r2SCAN predicts that Ni2Pt3Co2 (I4mm) has a DOS spin polarization near E_F of -63.70 % and a max. atomic spin moment m_s of 2.180 μ_B.
MACE-MPA-0 (machine-learned potential) gives ordered SrTe0.8Se0.2 (C2/m) a Voigt–Reuss–Hill shear modulus of 21.83 GPa, an isotropic Young's modulus in the Voigt–Reuss–Hill (VRH) scheme of 54.11 GPa, an isotropic Poisson ratio (VRH) of 0.239, a v_L (polycrystal) of 3.695 km s⁻¹, a S-wave velocity of the polycrystalline material of 2.163 km s⁻¹ and an elastic Debye temperature θ_D of 215.1 K.
r2SCAN predicts that SnNiAu2 (P4/mmm) has a bulk modulus B of 123 GPa.
MACE-MPA-0 (machine-learned potential) predicts that CdPb2S2Se (Imm2) has a formation energy of -0.52 eV atom⁻¹.
r2SCAN predicts that Ti3Se2Te4 (P-6m2) has a D(E) averaged from about 0.2 eV below to about 0.2 eV above E_F of 0.376 states/eV per atom.
PBEsol gives GaAlAg2Mg12 (Cmmm) a cell length a of 6.422 Å, a unit-cell edge length b of 15.92 Å, a unit cell dimension c of 6.406 Å, a crystal density of 3.064 g cm⁻³, an avg. NN distance r_NN of 2.938 Å and a minimum distance from Al to its nearest neighbors of 2.893 Å.
rVV10 predicts that C10H24P2O4 (C2/m) has a volume of 9.3 A^3/atom.
HSE06 predicts that AgPt6Sc (P4/mmm) (+1.6% biaxial strain in the (001) plane) has a calculated electronic band gap of 0.00 eV.
r2SCAN predicts that NiCoSi (Pnma) (at 20 GPa) has a volume of 9.7 A^3/atom.
r2SCAN gives ReB3 (rhenium triboride) (R-3m) a volume of 9.1 A^3/atom.
r2SCAN gives Sr4Al2Ge2BiAs (Pm) a calculated electronic band gap of 0.00 eV.
SCAN predicts that LaAg4Al3 (R-3m) (remark: doubtful: it includes the strain energy of another functional's geometry) has a formation energy of -0.29 eV atom⁻¹.
rev-vdW-DF2 gives Nb2Hf3N5 (C2/m) (remark: doubtful: it includes the strain energy of another functional's geometry) a formation energy of -1.67 eV atom⁻¹.
HSE06 predicts that ZnSe (zinc monoselenide) (P4_2/mnm) (+0.75% biaxial strain in the (100) plane) has a CBM effective mass of 0.14 m₀. In experiments on unstrained ZnSe (F-43m), the electron mass is 0.134 m_e (conduction band edge).
r2SCAN predicts that AgMg3Ca4Sr4 (P1) (at 1 GPa) (remark: doubtful: the cells may differ in a second way, such as a distortion that only some of them made, so their differences needn't come from the stated change) has a crystal density of 2.620 g cm⁻³, an avg. NN distance r_NN of 3.255 Å, a minimum distance from Mg to its nearest neighbors of 2.989 Å, a longest Mg–X distance (X = first-shell neighbor) of 3.869 Å and a volume change of -8.425 %.
r2SCAN50 predicts that thortveitite-type scandium digermanate (at 12 GPa) has a calculated electronic band gap of 10.12 eV.
MS0 predicts that Cr8Co (I4/mmm) (remark: doubtful: it includes the strain energy of another functional's geometry) has a formation energy of 0.23 eV atom⁻¹.
PET-OMat-S (machine-learned potential) gives Ge6S5 (C2/m) a min. optical phonon freq. at Γ (imag. as negative) of -113.8 cm-1.
HSE06 gives coesite (silicon(IV) oxide) (-2.4% uniaxial strain along [001]) (remark: doubtful: a label or description may not fit the structure that was computed) a calculated E_g (direct) of 7.926 eV. Measurements on unstrained SiO2 (P42/mnm) find an optical gap of 8.75 eV (single crystal, 290 K, optical absorption threshold).
r2SCAN gives ZnUSr2O6 (Fm-3m) a bulk modulus B of 130 GPa.
PBEsol gives Sn2Ag4MgSr (R-3m) a D(E) averaged from about 0.2 eV below to about 0.2 eV above E_F of 0.293 states/eV per atom.
r2SCAN gives Ru4Fe2NiAl7 (C2/m) a D(E) averaged from about 0.4 eV below to about 0.4 eV above E_F of 0.418 states/eV per atom, a DOS spin polarization near E_F of -48.30 % and a max. atomic spin moment m_s of 1.936 μ_B.
OFR2 gives Nb2BiS6 (C2/m) a D(E) averaged from about 0.2 eV below to about 0.2 eV above E_F of 0.157 states/eV per atom.
LDA predicts that Al2Co3Mn (P-3m1) (remark: doubtful: it includes the strain energy of another functional's geometry) has a formation energy of -0.41 eV atom⁻¹.
revPBE0 predicts that C5H5N3O (P-1) (at 2 GPa) has a calculated electronic band gap of 4.33 eV.
HSE06+D3(BJ) predicts that C18H10F3NO6S4 (P-1) has a calculated E_g (direct) of 1.794 eV.
PBEsol+SOC predicts that ThCs2I6 (Fm-3m) has a CBM effective mass of 1.04 m₀.
LDA gives GeSe (P63/mmc) a D(E) averaged from about 0.2 eV below to about 0.2 eV above E_F of 0.189 states/eV per atom, an average band velocity magnitude at E_F of 7.064 10⁵ m/s and a relative total energy (Pmma phase taken as zero) of -56.87 meV atom⁻¹.
PBEsol0 predicts that AlLuCl6 (C2) has a calculated E_g (direct) of 6.901 eV.
r2SCAN gives CaTiF6 (Fm-3m) (+2% biaxial strain in the (001) plane) (remark: doubtful) a hole conductivity effective mass (directional harmonic mean) of 5.189 m₀.
r2SCAN gives EuIn2 (Imma) (on the lattice of EuCd2) a D(E) averaged from about 0.4 eV below to about 0.4 eV above E_F of 1.254 states/eV per atom, a DOS spin polarization near E_F of 68.75 % and a max. atomic spin moment m_s of 6.610 μ_B.
r2SCAN predicts that Ru2CoNiSi4 (Cmmm) (+1.5% biaxial strain in the (010) plane) has a longest Ni–X distance (X = first-shell neighbor) of 2.493 Å and an out-of-plane strain ε_⊥ for the (010) orientation of -1.950 %.